DFT results

monoclinic molybdenum tungsten selenide (Mo2WSe6) [C2/m] by rev-vdW-DF2 → energy of formation -0.4 eV per atom
monoclinic ordered PbSe0.5Te0.5 [Cm] by LDA → energy of formation -0.4 eV per atom
2H-cuprous aluminate, uniaxial strain ε = +0.8% along [11-20] by vdW-DF-C09 → mean electron mass 0.66 electron masses
orthorhombic intermetallic Mn4Fe3Pd [Fmmm] by TM → density of states within about 0.2 eV of the Fermi level 1.041 states/eV per atom, spin polarisation near the Fermi level 22.90 %, largest spin moment on one atom 2.766 μB
tetragonal intermetallic Co2Cu2Al3 [I4mm] by PET-OMat-S (machine-learned potential) → bulk modulus 145 GPa
orthorhombic hafnium zirconium tin germanide (Hf5ZrSn2Ge) [Amm2], uniaxial strain ε = -2.4% along [010] by r2SCAN → lattice constant a 3.845 Å, lattice constant b 12.85 Å, lattice constant c 7.663 Å, density 11.35 g/cm³, mean distance to the nearest neighbour 2.819 Å, shortest distance from Zr to its first shell of neighbours 2.687 Å
orthorhombic intermetallic Zr2Ni3 [Cmce] by HSE06 → lowest optical phonon at the zone centre (negative if imaginary) 41.73 cm⁻¹
monoclinic intermetallic CoCu6Al7 [P2/m], (001) plane strained biaxially by +1.5% by PBEsol → volume 13 Å³ per atom
hexagonal intermetallic MoAu5 [P-62m] by r2SCAN → transverse speed of sound in a polycrystal 1.579 km/s, elastic Debye temperature 205.5 K
trigonal Ge3Pb8C [P3m1] by HSE06 → calculated band gap 0.0 eV
Ba2AgAu4Sb3 [P-4m2], +0.75% uniaxial strain along [110] by r2SCAN → volume 26 Å³ per atom
hexagonal intermetallic MnCo3 [P-6m2] by r2SCAN → density of states within about 0.2 eV of the Fermi level 0.858 states/eV per atom, mean Fermi velocity 2.720 10⁵ m/s, spin polarisation near the Fermi level -66.30 %, largest spin moment on one atom 3.504 μB [experiment: Co0.75Mn0.25 (alloy, Fm-3m): ordered moment = 0.6 μB (for Co, average moment)]